| compound | space group | case | theory | remark | result | measured |
|---|---|---|---|---|---|---|
| TaSnS4 | P2/m | sheet, 3 layers | optB88-vdW | - | DOS near EF (about ±0.2 eV) 0.390 states/eV per atom | - |
| Li3PS2Se2 | P-42_1m, #113 | neutral Li-on-Se antisite, 32 atoms per supercell | r2SCAN meta-GGA | doubtful | total magnetization of the cell 0.333 μB; largest on-site spin moment 0.063 μB | - |
| ordered GaP0.2As0.8 | R3m, #160 | - | DFT (PBEsol) | - | volume per atom 22 Å³/atom | - |
| zabuyelite (Li2CO3) | - | (001)-oriented surface, 11.5 Å thin film | r2SCAN meta-GGA | - | ionization potential 6.4 eV | - |
| NaLiTaNbS6 | R3 | - | DFT (PBE) | - | volume per atom 21 Å³/atom | - |
| W2SSeTe2 | P3m1, #156 | Sb replacing Te (site 1 of 2), substitution level 1/8 | r2SCAN+rVV10 | - | ΔE_sub 1.0 eV | - |
| BNbO4 | I41/amd | W substituting for Nb, 1 in 6 | DFT-LDA | doubtful | largest on-site spin moment 0.537 μB | - |
| SbPO4 | P2_1/m, #11 | - | vdW-DF2 | - | theoretical widest band gap in the vicinity of the Fermi level 3.977 eV; theoretical occupied-unoccupied gap 3.977 eV | - |
| MnSb2Se4 | P-1, #2 | neutral Se vacancy defect (site 4 of 4), 28 atoms per supercell | optB86b-vdW | not the ground state; doubtful | DOS spin polarization near EF -1.86 % | - |
| PtGe2 | Pnnm, #58 | (110)-oriented surface, 12.7 Å thin film | DFT (PBEsol) | - | theoretical band gap 0.0 eV | bulk PtGe2 (Pnnm): band gap 0 eV (metallic, no gap) |
| PbCd4S5 | C2/m | (010) surface, 7.8 Å film | DFT (PBEsol) | - | surface energy γ 0.6 J/m2 | - |
| PtPdSi2 | Pmn2_1, #31 | (100)-oriented surface, 3.5 Å thin film | AM05 | doubtful: it includes the strain energy of another functional's geometry | surface energy γ 1.4 J/m2 | - |
| PtCoO2 | R-3m | (11-20) surface, 8.4 Å film | DFT (PBE) | - | WF 4.6 eV | - |
| alpha-cristobalite-like CO2 | P41212 | (100) surface, 8.2 Å film | DFT (PBE) | - | conduction band minimum below the vacuum level 4.2 eV | - |
| PtSn | - | slab cut parallel to the (10-10) plane, thickness ~7 Å, Pb replacing the outermost Sn atoms | DFT-LDA | - | DOS near EF (about ±0.2 eV) 0.458 states/eV per atom | - |
| orthorhombic MgGeN2 | Pna21 | neutral N vacancy (site 1 of 2), 32-atom cell, from the pure elements | DFT-LDA | - | formation energy 3.8 eV | - |
| MoPBr | P6_3mc, #186 | isolated sheet, 1L | DFT-LDA | - | theoretical minimum direct band gap 0.259 eV | - |
| BiSb3STe5 | Cm | - | PBE0 | - | theoretical band gap 0.9 eV | - |
| ScSbSe2S | - | isolated sheet | DFT (PBE) | - | theoretical band gap 1.3 eV | - |
| β-tin Si | I41/amd | (001) surface, 4.6 Å film | SCC-DFTB (tight binding) | doubtful | DOS near EF (about ±0.2 eV) 0.353 states/eV per atom | - |
| TaSnSe4 | P-3m1 | neutral Se-on-Sn antisite, 24-atom cell | optB88-vdW | - | DOS near EF (about ±0.4 eV) 0.321 states/eV per atom | - |
| Sc4AlInN6 | C2/m, #12 | - | BLYP | - | effective mass of electrons 0.52 m_0 | - |
| CdZnAlGa3O8 | R3m, #160 | - | LAK | doubtful: it includes the strain energy of another functional's geometry | E_f -2.2 eV atom⁻¹ | - |
| rock salt ScSb | Fm-3m, #225 | (001)-oriented surface, 14.7 Å thin film | PET-MAD-S 1.6 (machine-learned potential) | - | surface energy γ 0.6 J/m2 | - |
| SnSSe | P2/m, #10 | - | MACE-MPA-0+D3(BJ) (machine-learned potential) | - | volume per atom 24 Å³/atom | - |
| orthorhombic NiGe | Pnma | (100) surface, 7.9 Å film | rSCAN | - | DOS near EF (about ±0.2 eV) 0.507 states/eV per atom | - |
| CdCl2 | R-3m, #166 | isolated sheet, 1L | PBE+D3(BJ) | - | ionization potential 8.0 eV | - |
| MnCoF4 | Cmmm, #65 | - | DFT (PBEsol) | not the ground state | net spin moment 1.3 μB/atom | - |
| ordered Cd0.5Zn0.5Se | P3m1, #156 | (11-20)-oriented surface, 8.3 Å thin film | PW91 | - | ionization potential 5.9 eV | - |
| TaWS4 | P-6m2, #187 | Sb replacing W, substitution level 1/4 | PBE+D3(BJ) | - | unit-cell parameter a 3.306 Å; c lattice constant 11.92 Å; average distance from the impurity site to the 6 nearest atoms 2.573 Å; atomic volume change ΔΩ/Ω0 3.979 % | - |
| B2 CoAl | Pm-3m | - | r2SCAN meta-GGA | - | Poisson's ratio (Hill) 0.215; polycrystalline P-wave velocity 7.798 km/s; transverse sound velocity vt of the polycrystalline aggregate 4.700 km/s; ΘD (elastic) 690.5 K | Debye temperature 630 K (calorimetric, adiabatic low-temperature calorimetry) |
| SnPtSe3S | - | isolated sheet | DFT-LDA | doubtful: it includes the strain energy of another functional's geometry | alloy formation energy referenced to the corresponding SnPtSe4 and SnPtS4 sheets -1.423 meV atom⁻¹ | - |